Q: What does r2SCAN+U give for LaCo2AlO5 in P1, triclinic?
A: The volume per atom is 11.2 A^3/atom.

Q: What does r2SCAN give for Co2RuBe3 in C2/m, monoclinic?
A: The volume per atom is 9.6 A^3/atom.

Q: What does r2SCAN give for HB3O5 in P21, monoclinic?
A: The volume per atom is 7.1 A^3/atom.

Q: What does r2SCAN give for Y2Sc3Ni3 in Pbcm, orthorhombic?
A: The volume per atom is 20.3 A^3/atom.

Q: What does r2SCAN+rVV10 give for ScNiAg3Bi3 in P3m1, trigonal?
A: The volume per atom is 22.7 A^3/atom.

Q: What does optB86b-vdW give for alpha-AuSe?
A: The volume per atom is 23.6 A^3/atom.
Experimentally, AuSe (C2/m) has a volume of 23.11 Å³/atom (diffraction).

Task: estimate the r2SCAN+U result for Cu2FeRh3O7 in R3m, rhombohedral.
Answer: volume per atom 11.5 A^3/atom

Task: estimate the r2SCAN+rVV10 result for Sn5Te4 in P3m1.
Answer: volume per atom 32.2 A^3/atom

Q: What does r2SCAN+U+rVV10 give for CrVF8 in P21?
A: The volume per atom is 12.9 A^3/atom.

Task: estimate the r2SCAN result for MgSnP2 in Pmc21, orthorhombic.
Answer: volume per atom 24.9 A^3/atom

Q: What does r2SCAN give for MgNpRuO6 in P42nm, tetragonal?
A: The volume per atom is 11.7 A^3/atom.

Q: What does r2SCAN+rVV10 give for Tl3In2O5(OH)5 in Pm?
A: The volume per atom is 10.7 A^3/atom.